Q: What does hybrid DFT (HSE06) give for MoO3 (P63)?
A: The calculated minimum direct energy gap is 3.886 eV.
Measurements on MoO3 (orthorhombic alpha-MoO3, Pnma) find a smallest direct gap of 3.2 eV (nanostructure, diffuse reflectance spectroscopy).

Task: estimate the rMS-RPBEl result for Co4NbSc (No. 216) (-1% (110) biaxial strain).
Answer: mean atomic volume 13 Å3/atom

Q: What does DFT-PBEsol give for BaGeIr (No. 129) (-3% (001) biaxial strain)?
A: The D(E) averaged from about 0.2 eV below to about 0.2 eV above EF is 0.752 states/eV per atom, the ΔE vs. the undeformed cell is 18.28 meV per atom and the average in-plane normal stress (+ tensile, − compressive) is -3.550 GPa.

Q: What does DFT (r2SCAN) give for Li2NiO2 (P-3m1)?
A: The ΔHf is -1.7 eV per atom.